DFT results

crystal & space group & case & method & result & observed \\
\hline
BaB$_{2}$O$_{3}$F$_{2}$ & P6$_{3}$cm & - & DFT (r2SCAN) & cell volume per atom 10.9 Å³ per atom & - \\
VTi$_{2}$MnO$_{8}$ & Cm & - & DFT-PBE & cell volume per atom 10.6 Å³ per atom & - \\
ThBiYO$_{6}$ & P1 & - & DFT (r2SCAN) & shear modulus 70 GPa; Young's modulus E 183 GPa & - \\
NbBiSiO$_{6}$ & P312 & - & DD-r2SCANH with spin-orbit coupling & computed band gap 3.58 eV & - \\
H$_{6}$O$_{10}$CaS$_{2}$ & C2 & - & r2SCAN+rVV10 & cell volume per atom 11.4 Å³ per atom & - \\
Hg$_{2}$O (mercury(I) oxide) & P6$_{1}$22 & - & hybrid DFT (HSE06) & computed direct band gap 1.71 eV & - \\
Fe$_{3}$LiO$_{5}$ & P2$_{1}$ & - & DFT (r2SCAN) & magnetic moment per atom 0.00 μB/atom & - \\
InScF₆ & R3̄ & - & DFT (r2SCAN) & computed band gap 6.91 eV & - \\
ZrAg$_{2}$Tl$_{2}$Te$_{4}$ & C222 & - & hybrid DFT (HSE06) & computed band gap 1.47 eV & - \\
Mn$_{4}$RbAsSe$_{3}$ & Amm2 & - & DFT (r2SCAN) & cell volume per atom 28.7 Å³ per atom & - \\
Ta4Ni4OsB2 & Cmmm & - & DFT-PBE & cell volume per atom 12.7 Å³ per atom & - \\
Fe$_{2}$Ti$_{4}$SiP$_{2}$ & Amm2 & - & DFT-PBE & E(lowest non-altermagnetic order) − E(lowest altermagnetic order) 7.1 meV per magnetic atom; average altermagnetic (AM) splitting of opposite-spin bands 0.048 eV; largest altermagnetic splitting between spin-up and spin-down bands 0.26 eV; maximum spin polarization of the current over all directions 5 % & - \\
Co$_{4}$YB & P6/mmm & spin-paired calculation & DFT (r2SCAN) & mass density 7.86 g cm⁻³; E$_{coh}$ 4.94 eV atom⁻¹; total DOS at the Fermi energy 1.084 per eV per atom & - \\
RbClO$_{4}$ (rubidium perchlorate) & P2$_{1}$/m & - & hybrid DFT (HSE06) & computed band gap 7.78 eV & - \\
Sc2Rh5CuB2 & P4/mbm & - & DFT (r2SCAN) & mass density 8.84 g cm⁻³; signed distance to the hull of all other phases (positive above) -31 meV/atom; E$_{coh}$ 5.93 eV atom⁻¹; total DOS at the Fermi energy 0.50 per eV per atom & - \\
Ti5Si3 & P63/mcm & - & DFT-PBE & cell volume per atom 15.5 Å³ per atom & volume = 15.57 Å³/atom (diffraction) \\